Q: What does DFT (r2SCAN) give for Ni6In2SnSb (space group P-6m2)?
A: The V/N is 15 Å3/atom.

Q: What does DFT (r2SCAN) give for GaIn6P7 (space group No. 146)?
A: The formation energy is -0.4 eV atom⁻¹.

Task: estimate the SOGGA result for CaPt2GaPb (space group P4/nmm).
Answer: electronic density of states near the Fermi level (within about 0.2 eV) 0.469 states/eV per atom

Q: What does PBEsol+D3 give for C14Cl8S2 (space group No. 14) (remark: doubtful: it includes the strain energy of another functional's geometry)?
A: The formation energy is 0.0 eV atom⁻¹.

Q: What does DFT (LDA) give for 2H-MoTe2 (space group P63/mmc) (+0.75% biaxial strain in the (11-20) plane)?
A: The V/N is 24 Å3/atom.
In the lab, unstrained MoTe2 (P63/mmc) shows a volume of 24.96 Å³/atom (diffraction).

Q: What does PET-OMat-S (machine-learned potential) give for AgSbS2 (space group R-3m)?
A: The V/N is 22 Å3/atom.
As measured, AgSbS2 (C2/c) has a volume of 23.17 Å³/atom (diffraction).

Task: estimate the DFT-PBEsol result for KInO2 (space group R-3m) (remark: without LO-TO splitting).
Answer: maximum zone-center phonon frequency (no LO-TO splitting) 507 1/cm

Task: estimate the DSH result for Mg2N3Ta (space group No. 64).
Answer: theoretical bandgap 2.8 eV

Q: What does DFT-PBEsol give for BaHfO6P2 (space group No. 166) (on the lattice of BaB2HfO6) (remark: doubtful: a control may not isolate what it is meant to, or may not be quite as described)?
A: The theoretical smallest direct gap is 3.280 eV.

Task: estimate the DFT (r2SCAN) result for HgMg2S5Zn2 (space group No. 119) (on the lattice of Mg2HgZn2Se5).
Answer: hole effective mass (harmonic mean over directions) 0.609 mₑ

Q: What does EAM (force field) give for Al3CoNi (space group No. 156)?
A: The elastic modulus C44 is 23.25 GPa, the isotropic Poisson ratio (VRH) is 0.402, the longitudinal wave speed c_L in a polycrystal is 5.142 km s⁻¹, the isotropic aggregate V_S is 2.082 km s⁻¹ and the elastic Debye temperature θ_D is 280.8 K.

Task: estimate the TM result for Au2Pd (space group No. 12) (-2.4% uniaxial strain along [010]).
Answer: theoretical bandgap 0.0 eV

Task: estimate the DFT-PBEsol result for Br4CsF2KV (space group No. 119) (remark: doubtful).
Answer: conduction-band effective mass 7.47 mₑ

Task: estimate the DFT (LDA) result for PrRbS2 (space group No. 166).
Answer: theoretical bandgap 0.0 eV

Task: estimate the r²SCAN0 result for C2H3AgClN (space group No. 11) (at 0.5 GPa).
Answer: theoretical smallest direct gap 5.301 eV

Task: estimate the DFT-PBEsol result for AgPt4Zn3 (space group No. 139).
Answer: electronic density of states near the Fermi level (within about 0.2 eV) 0.269 states/eV per atom

Q: What does evGW0@r²SCAN give for an ultrathin sheet of ordered GeSe0.5Te0.5 (+3% uniaxial strain along a shortest lattice vector)?
A: The theoretical smallest direct gap is 1.217 eV.

Task: estimate the DFT (r2SCAN) result for CuV2Se4 (space group C2/m).
Answer: crystallographic density D_x 6.361 g/cc, average nearest-neighbour interatomic distance 2.478 Å, cell parameter a 13.39 Å, unit-cell parameter b 3.431 Å, c 6.148 Å and lattice angle β of the conventional cell 117.2 °

Q: What does r²SCAN+rVV10 give for β-PbO (space group Pbcm)?
A: The theoretical smallest direct gap is 2.651 eV.
Experiment gives PbO (P4/nmm) a smallest direct gap of 2.84 eV (300 K, optical absorption).

Q: What does BEEF-vdW give for As4BaCaMn4 (space group No. 6) (+2% biaxial strain in the (001) plane)?
A: The electronic density of states near the Fermi level (within about 0.2 eV) is 0.696 states/eV per atom, the spin polarisation of the electronic states near the Fermi level is 3.20 % and the largest local spin magnetic moment μ_spin is 3.210 μ_B.

Q: What does DFT-PBEsol give for CdPb2Se4Sn (space group No. 166)?
A: The Hill-averaged shear modulus G_H is 24.79 GPa, the polycrystalline Young's modulus (Hill) is 65.15 GPa, the elastic modulus C11 is 89.04 GPa, the elastic modulus C12 is 41.36 GPa, the elastic modulus C13 is 45.88 GPa and the elastic modulus C33 is 81.34 GPa.

Task: estimate the mTASK result for InO (space group No. 92).
Answer: median energy of optical excitations 7.103 eV

Task: estimate the DFT-PBEsol result for Co2CuZr2 (space group No. 15).
Answer: electronic density of states near the Fermi level (within about 0.2 eV) 1.006 states/eV per atom

Task: estimate the r²SCAN+rVV10 result for PtRh4Ti5 (space group No. 123) (on the lattice of Ti5Co4Pt).
Answer: electronic density of states near the Fermi level (within about 0.2 eV) 1.160 states/eV per atom

Q: What does DFT-PBEsol give for Fr2NiF6 (space group Fm-3m)?
A: The frequency of the lowest Γ-point optical mode (negative values denote imaginary frequencies) is 48.23 1/cm.

Task: estimate the DFT (r2SCAN) result for GeTa (space group No. 71).
Answer: V/N 17 Å3/atom

Q: What does PET-MAD-S 1.6 (machine-learned potential) give for As4Be2PbSn (space group No. 82)?
A: The V/N is 23 Å3/atom.

Q: What does EAM (force field) give for AuCu (space group No. 221)?
A: The V/N is 14 Å3/atom.
As measured, AuCu (P4/mmm) has a volume of 14.39 Å³/atom (diffraction).

Task: estimate the DFT-PBEsol result for Ge4Ni3Sr2Zn (space group No. 115).
Answer: frequency of the lowest Γ-point optical mode (negative values denote imaginary frequencies) 64.98 1/cm

Q: What does SevenNet-0 (machine-learned potential) give for Mn3NiSi4 (space group No. 146)?
A: The bulk modulus K is 173 GPa.

Task: estimate the r²SCAN+D3(BJ) result for WSn2S4Se2 (space group P-6m2).
Answer: V/N 23 Å3/atom

Q: What does DFT (r2SCAN) give for AuCoIn6NiPd (space group No. 6) (+3% biaxial strain in the (001) plane)?
A: The electronic density of states near the Fermi level (within about 0.2 eV) is 0.332 states/eV per atom and the half-trace of the in-plane stress tensor (compression negative) is 4.756 GPa.